Simulation summary

HfNbCN [R3m, rhombohedral], point defect W_Nb, 1/7 substitution | GGA-PBEsol | ΔE_sub: 1.71 eV
TiIrSi2(010) surface [Pmc21, orthorhombic], 14.0 Å thick | GGA-PBE | mean nearest-neighbour distance: 2.412 Å | slab thickness between the outermost nuclei: 13.51 Å | shortest interatomic distance: 2.323 Å
In4Ga2AsP5 [Cm] | MACE-MPA-0 (machine-learned potential) | longitudinal wave velocity of the polycrystalline aggregate: 4.922 km s⁻¹ | speed of sound (shear waves, polycrystal): 2.601 km s⁻¹ | Debye temperature Θ_D from the average sound velocity: 295.4 K
hexagonal InGaO3 [P63/mmc], (10-10) surface, 5.8 Å film | GGA-PBEsol | surface energy γ: 0.90 J/m2
Mg2CuZnO4 [Pmmm] | LAK (remark: doubtful: it includes the strain energy of another functional's geometry) | mixing energy relative to Mg3ZnO4 and Cu3ZnO4 in the Pmmm structure: 6.849 meV per atom
CsKAgInBr6 [F-43m, cubic] | GGA-PBEsol | calculated band gap: 0.00 eV
Ge3CSi6 [Cm] | GFN1-xTB (tight binding) | mean atomic volume: 20.4 Å3/atom
Sr2PdO3, slab model of the (001) surface, around 13 angstroms thick, outermost strontium swapped out for barium | rev-vdW-DF2 | EA: 2.24 eV
ordered Hf0.5Ti0.5Si [R-3m, rhombohedral], vanadium atom occupying a Ti lattice site, 1/8 substitution | r2SCAN meta-GGA | electronic DOS in a window of about ±0.4 eV centered on the Fermi energy: 0.276 states/eV per atom
MgO [Fm-3m], (001) surface, 4.2 Å film | DFT-LDA | surface energy γ: 1.17 J/m2 [measured: surface energy 1.2 J/m² ((001) face, extrapolated to 0 K, cleavage or contact angle)]
cubic KTO, point defect Ti_Ta, 1/8 substitution | mBJ | net spin magnetisation per cell: 1 Bohr magnetons | largest atomic spin magnetic moment: 0.131 Bohr magnetons
Si2N2O [Cmc21], B substituting for Si, 1 in 12 | GGA-PBE | largest atomic spin magnetic moment: 0.199 Bohr magnetons
Bh CoPt(11-20) surface, 6.7 Å thick | MEAM (force field) | surface energy γ: 2.31 J/m2
silicon carbide [P3m1, trigonal], point defect P_C (site 2 of 5), 1/20 substitution | RPBE (remark: doubtful: it includes the strain energy of another functional's geometry) | ΔE_sub: 2.50 eV
In2Ga2S3Se [P3m1], neutral In vacancy (next to 1 Ga and 3 Se), 32-atom cell | PBE+D3(BJ) (remark: doubtful: the moment doesn't fit the electron count, so bands are partly filled on this k-mesh) | net spin magnetisation per cell: 0.686 Bohr magnetons | largest atomic spin magnetic moment: 0.141 Bohr magnetons
AlIn3N4 [P-43m] | GGA-PBEsol | ρ: 6.322 g/cm³ | mean nearest-neighbour distance: 2.008 Å | lattice parameter a: 4.824 Å | mean bond length at the In site for 4-fold coordination: 2.150 Å | mean bond length at the Al site for 4-fold coordination: 1.923 Å
BiSbSeTe2 [R3m, rhombohedral], 2D form, thickness of 3 layers | HSE06 hybrid DFT (remark: doubtful) | EA: 4.69 eV
beta-cuprous chloride(11-20) surface, 7.6 Å thick | GGA-PBE | EA: 3.62 eV
orthorhombic magnesium silicon nitride(100) surface, 8.0 Å thick | GGA-PBE | calculated band gap: 2.11 eV [measured: bulk MgSiN2 (wurtzite-type superstructure, orthorhombic, Pna21): band gap 5.6 eV (powder, X-ray absorption and emission spectroscopy)]
rutile VO2 [P42/mnm], (001) surface, 4.1 Å film | WC | vacuum work function: 4.47 eV [measured: VO2 (P21/c): work function 4.81 eV]
ordered Mg0.5Zn0.5Te(11-20) surface [R3m, rhombohedral], 8.8 Å thick | GGA-PBE | EA: 3.34 eV
alpha-germanium(IV) nitride, point defect Si_Ge (site 2 of 2), 1/12 substitution | PBE+D3(BJ) (remark: doubtful: it includes the strain energy of another functional's geometry) | ΔE_sub: -2.40 eV
delta-WN [P-6m2], (11-20) surface, 11.5 Å film | GGA-PBE | electronic DOS in a window of about ±0.2 eV centered on the Fermi energy: 0.510 states/eV per atom
CSi3 [P3m1, trigonal], point defect C_i[0], 36-atom supercell | AM05 | electronic DOS in a window of about ±0.4 eV centered on the Fermi energy: 0.198 states/eV per atom